Calculated properties

Compound	Space group	Functional	Remark	Result	measured
rhombohedral ordered Ga0.4Al0.6P0.6Sb0.4	R3m	HSE03+SOC	-	calculated E_g^dir 0.156 eV	-
tetragonal ZrMo2N	P4/nmm	MS-B86bl	-	calculated energy band gap 0.00 eV	-
orthorhombic HfTi2O	Cmmm	PET-OMAD-S (machine-learned potential)	without LO-TO splitting	top zone-centre optical mode 534 cm^-1	-
Ni3In2Au	P6/mmm	MACE-MPA-0 (machine-learned potential)	without LO-TO splitting	top zone-centre optical mode 222 cm^-1	-
hexagonal LiO	-	DD-RSH-CAM	-	calculated E_g^dir 7.002 eV	optical gap 3.0 eV (powder, 295 K, UV/Vis diffuse reflectance)
orthorhombic ordered Sn0.5Si2.5C	Amm2	PET-OMAD-S (machine-learned potential)	-	elastic Debye temperature θ_D 434.5 K	-
orthorhombic ordered PbMgS0.5TeSe0.5	Amm2	PET-OMat-S (machine-learned potential)	-	lowest ω_opt(Γ) (< 0 if imaginary) -40.95 cm^-1	-
RbKO2	C2/c	MACE-MPA-0 (machine-learned potential)	-	elastic Debye temperature θ_D 228.8 K	-